formula, symmetry, method, result, experiment
triclinic Cs2In2(Te4O10)(TeO3)2, "P-1, triclinic", HSE, length of lattice vector a 5.836 Å; b 7.986 Å; cell parameter along the c axis 11.342 Å; α 78.62 deg; β angle 89.71 deg; angle between the a and b axes 71.92 deg, -
beta-palladium monohydride, -, rev-vdW-DF2, B0 185 GPa, bulk modulus 159 GPa (X-ray diffraction to 100 GPa)
orthorhombic CsYZnSe3, "Cmcm, orthorhombic", r²SCAN, formation energy -1.67 eV atom⁻¹, -
AlB2-type niobium diboride, "P6/mmm, hexagonal", GGA-PBEsol, length of lattice vector a 3.097 Å, "a = 3.089, c = 3.303 Å (ε, hexagonal)"